Computed values

Mg$_{30}$CrVO$_{32}$ (P4/mmm) / r2SCAN+U / m$_{n}$* parallel to the (001) plane 10 m₀ / c-axis electron effective mass 1.1 m₀
Ca$_{4}$La$_{2}$Sb$_{3}$O$_{2}$ (I4/mmm) / r2SCAN+rVV10 / E$_{f}$ -2.0 eV per atom
C$_{5}$H$_{8}$F$_{4}$N$_{2}$O (C2/c) / r2SCAN+rVV10 shifted to the HSE06 gap / direct absorption edge (α = 1 μm⁻¹) 6.54 eV / theoretical absorption onset relative to the band gap 0.14 eV / direct absorption edge (α = 10 μm⁻¹) 7.88 eV / 589 nm absorption coefficient due to k-conserving transitions 0.00 per μm / maximum theoretical PV efficiency for a 0.5-micrometer-thick absorber (direct absorption only) 0.0 %
CaLa$_{2}$N (R3m) / r2SCAN+rVV10 / (ρλ)_max (worst transport axis) 82.8 ×10⁻¹⁶ Ω m² / spin polarisation of the current -7 %
IrInH$_{6}$ (C2) / r2SCAN+rVV10 / convex hull distance ΔE$_{hull}$ 0.0 meV per atom / E$_{coh}$ per atom 3.12 eV per atom / ρ 6.37 g/cm^3 / formation energy E$_{f}$ calculated with spin–orbit coupling (SOC) -0.090 eV per atom
Rb2CdCl2F2 (I4/mmm) / r2SCAN+rVV10 / conduction-band density-of-states effective mass 0.49 m₀ / effective density of states for electrons at T = 300 K 8.5e+18 cm⁻³ / energy distance from the lowest conduction band to the next 3.05 eV / valence-band hole effective mass 4.8 m₀ / m$_{h}$* (DOS) 8.5 m₀ / N$_{v}$ at 300 K 6.2e+20 cm⁻³
CaV$_{2}$F$_{12}$ (P$\bar{1}$) / r2SCAN+rVV10 / 11 component of the elastic stiffness tensor in Voigt notation 27.7 GPa / 12 component of the elastic stiffness tensor in Voigt notation 5.9 GPa / 13 component of the elastic stiffness tensor in Voigt notation 11.4 GPa / 22 component of the elastic stiffness tensor in Voigt notation 35.3 GPa / 23 component of the elastic stiffness tensor in Voigt notation 17.5 GPa / 33 component of the elastic stiffness tensor in Voigt notation 34.1 GPa
Sc$_{5}$Ga$_{2}$Ge$_{2}$ (Cmce) / r²SCAN / ε$_{2}$^inter(3 eV) 11 / ε$_{2}$^inter(5 eV) 9.2
Sc$_{3}$NbO (Pm$\bar{3}$m) / r²SCAN / reflectance dip wavelength 620 nm / R$_{min}$ at the reflectivity dip 50 %
LaYCo$_{17}$ (R3m) / r²SCAN / principal component of the electric field gradient at the lanthanum site 4.26 ×10²¹ V/m² / asymmetry parameter of the electric field gradient at La 0.00 / La quadrupolar coupling magnitude 21.2 MHz / maximum lanthanum nuclear quadrupole resonance (NQR) frequency 4.55 MHz / principal component of the electric field gradient at the yttrium site 3.79 ×10²¹ V/m² / asymmetry parameter of the electric field gradient at Y 0.00
Mg$_{6}$ZnCoO$_{8}$ (P4/mmm) / r2SCAN+U / mean Bader atomic volume of magnesium 4.5 Å3 / mean Bader atomic volume of zinc 8.3 Å3 / mean Bader atomic volume of cobalt 8.7 Å3 / mean Bader atomic volume of oxygen 13.3 Å3
bismuth dioxide (BiO$_{2}$) (P4$_{2}$/mnm) / HSE06 / theoretical band gap with SOC 0.00 eV [lab value: BiO2 (C2/c): optical gap 2.0 eV (at an unstated temperature)]
MgNb$_{2}$O$_{4}$ (Pbcm) / HSE06 / theoretical smallest valence-to-conduction band separation at the same k-point 2.33 eV / theoretical band gap with SOC 2.00 eV
MgCoO3 (Pnma) / r2SCAN+U / mean Bader effective charge Q$_{B}$ of Mg 1.77 e / mean Bader effective charge Q$_{B}$ of Co 1.67 e / mean Bader effective charge Q$_{B}$ of O -1.15 e
La$_{2}$CuInSe$_{5}$ (Cmc2$_{1}$) / r²SCAN / 11 component of the elastic stiffness tensor in Voigt notation 122 GPa / 12 component of the elastic stiffness tensor in Voigt notation 52.4 GPa / 13 component of the elastic stiffness tensor in Voigt notation 44.7 GPa / 22 component of the elastic stiffness tensor in Voigt notation 126 GPa / 23 component of the elastic stiffness tensor in Voigt notation 47.4 GPa / 33 component of the elastic stiffness tensor in Voigt notation 101 GPa
Ni$_{6}$OF$_{11}$ (Amm2) / r2SCAN+U / shortest Ni–O distance 1.91 angstrom / shortest Ni–F distance 1.99 angstrom
GaPaMoO$_{6}$ (P4$_{2}$nm) / r²SCAN / theoretical energy gap 0.5 eV
Na$_{3}$InAs$_{2}$ (P2$_{1}$/c) / r²SCAN / E$_{f}$ -0.6 eV per atom
LaIrO5 (P-1) / r²SCAN / E$_{f}$ -1.7 eV per atom
Na$_{4}$IrO$_{4}$ (I4/m) / r²SCAN / m$_{n}$* parallel to the (001) plane 15 m₀ / c-axis electron effective mass 12 m₀
Ta3Au2 (I4/mmm) / r²SCAN / Ta 5d contribution to N(E$_{F}$) in states per eV per Ta atom 0.75 / Au 5d contribution to N(E$_{F}$) in states per eV per Au atom 0.093
Cu3GaV4O14 (P1) / HSE06 / theoretical smallest valence-to-conduction band separation at the same k-point 0.45 eV
Ti$_{5}$Ru$_{4}$Rh (P4/mmm) / r²SCAN / ε$_{1}$ at 633 nm 19 / optical dielectric constant (imaginary part, 633 nm) 32
Mg$_{2}$Rh$_{4}$InSn (P4/mmm) / r²SCAN / principal component of the electric field gradient at the rhodium site -1.03 ×10²¹ V/m² / asymmetry parameter of the electric field gradient at Rh 0.97 / principal component of the electric field gradient at the indium site -0.22 ×10²¹ V/m² / asymmetry parameter of the electric field gradient at In 0.00 / In quadrupolar coupling magnitude 4.15 MHz / maximum indium nuclear quadrupole resonance (NQR) frequency 0.692 MHz
Hf$_{3}$InC$_{2}$ (P6$_{3}$/mmc) / r²SCAN / DOS at the Fermi level (SOC included) 0.24 per eV per atom
RbV$_{3}$O$_{8}$ (P2$_{1}$/m) / r²SCAN / m$_{h}$* (∥ b) 5.7 m₀ / hole effective mass along a 6.3 m₀
La2NiRu (Amm2) / r²SCAN / plasma energy ħω_p 2.41 eV / Fermi-surface rms average of v$_{F}$ 3.59 ×10⁵ m/s / ρ$_{0}$ × λ 33.1 ×10⁻¹⁶ Ω m² / lowest plasma frequency ω$_{p}$ 1.72 eV / ω$_{p}$,max 3.01 eV / ρ × λ (best axis) 22.1 ×10⁻¹⁶ Ω m²
SrZnAsH (P4/nmm) / HSE06 / theoretical energy gap 1.4 eV
Rb3BiPu2O9 (P3m1) / HSE06 / theoretical energy gap 2.1 eV
Sc5Sn2Sb (I4/mcm), 121Sb Mössbauer spectrum / r²SCAN / Sb isomer shift relative to InSb 1.74 mm/s / Sb quadrupole coupling constant -0.60 mm/s / principal component of the electric field gradient at the antimony site 1.38 ×10²¹ V/m² / asymmetry parameter of the electric field gradient at Sb 0.00
monoclinic CdMoO₂(PO₄) (P2₁/c, #14) / r2SCAN+U / 11 component of the elastic stiffness tensor in Voigt notation 147 GPa / 12 component of the elastic stiffness tensor in Voigt notation 83.0 GPa / 13 component of the elastic stiffness tensor in Voigt notation 86.7 GPa / 22 component of the elastic stiffness tensor in Voigt notation 180 GPa / 23 component of the elastic stiffness tensor in Voigt notation 98.8 GPa / 33 component of the elastic stiffness tensor in Voigt notation 188 GPa
Rb$_{4}$MoF$_{10}$ (Cm) / r²SCAN / E$_{f}$ -2.9 eV per atom